DFT results

Within DFT (PBEsol), CdSc2Ag in P4/mmm is found to have an average volume per atom of 20.3 A^3/atom. Within vdW-DF-cx, tetragonal Ba₄GeS₅ in I4 is found to have an average volume per atom of 30.5 A^3/atom. Within SevenNet-l3i5 (machine-learned potential), tetragonal AuCuLa₁₀ in I4/mmm (remark: doubtful: it relaxed to a cell whose proportions differ from the given one's by over 8%) is found to have an average volume per atom of 33.6 A^3/atom. Within DFT (r2SCAN), orthorhombic Al₃Ga₂As₃Sb₂ in Imm2 is found to have an average volume per atom of 25.3 A^3/atom. tetragonal CuRh₂W in I4/mmm was studied in PET-OMat-S (machine-learned potential), where its average volume per atom equals 13.9 A^3/atom. orthorhombic HgMg₃Se₄ in Cmmm was studied in vdW-DF3-opt2, where its average volume per atom equals 21.6 A^3/atom. trigonal Zr₂PbBa₃O₉ in P3̄m1 was studied in vdW-DF3-opt2, where its average volume per atom equals 15.2 A^3/atom. LiAgSe in Cmme was studied in hybrid DFT (HSE06), where its average volume per atom equals 22.2 A^3/atom. Within HISS, rhombohedral MnSiO₃ in R3̄ (-0.8% biaxial strain parallel to (0001)) is found to have an average volume per atom of 9.3 A^3/atom. Experimentally, unstrained MnSiO3 (P-1) has a volume of 11.60 Å³/atom (diffraction). Within DFT (r2SCAN), rhombohedral AlB₄P₅ in R3m is found to have an average volume per atom of 13.3 A^3/atom. Within r²SCAN+rVV10, monoclinic GaInAg₂Se₂Te₂ in C2 (+1% biaxial strain parallel to (001)) is found to have an average volume per atom of 29.1 A^3/atom. monoclinic Rh₂Cr in C2/m was studied in DFT (r2SCAN), where its average volume per atom equals 13.6 A^3/atom. Within hybrid DFT (HSE06), WPt3 in Pmmm is found to have an average volume per atom of 15.1 A^3/atom. monoclinic SrGeAs₂O₈ in C2/m was studied in DFT (PBEsol), where its average volume per atom equals 13.1 A^3/atom. Within SOGGA11, cubic PbSr₃S in Pm3̄m is found to have an average volume per atom of 38.7 A^3/atom. tetragonal BeCN₂ in I4̄2d (at 3 gigapascals) was studied in DFT (r2SCAN), where its average volume per atom equals 9.1 A^3/atom. tetragonal NiIrYP₂ in I4̄m2 was studied in hybrid DFT (HSE06), where its average volume per atom equals 14.8 A^3/atom. Within MACE-MPA-0 (machine-learned potential), orthorhombic RuMo₃Nb₄ in Pmmm is found to have an average volume per atom of 16.7 A^3/atom. orthorhombic CdGePSb in I2₁2₁2₁ was studied in DFT (PBEsol), where its average volume per atom equals 26.2 A^3/atom. Within rMS-RPBEl, cubic CrTa₃ in Pm3̄n is found to have an average volume per atom of 16.8 A^3/atom. orthorhombic Al₃Ga₂P₃Sb₂ in Imm2 was studied in mBEEF, where its average volume per atom equals 23.6 A^3/atom. monoclinic Bi₂HgF₈ in C2/m was studied in r²SCAN+SOC, where its average volume per atom equals 15.7 A^3/atom. orthorhombic NaK₂Br₃ in Immm was studied in DFT (r2SCAN), where its average volume per atom equals 32.8 A^3/atom. trigonal Si₃C in P3m1 (at 9 gigapascals) was studied in DFT (PBEsol), where its average volume per atom equals 12.6 A^3/atom.